EuPd3 (Pm-3m): calculated and measured properties

Lattice constant a
- calculated, DFT-PBEsol: 4.098 Å
- expt.: 4.1 Å (Cu3Au type)
- expt.: 4.09 Å